[PBE+D3(BJ)] ZrCl4 [P2/c]: cell volume per atom = 27.6 Å³ per atom [experiment: volume 27.82 Å³/atom (diffraction)]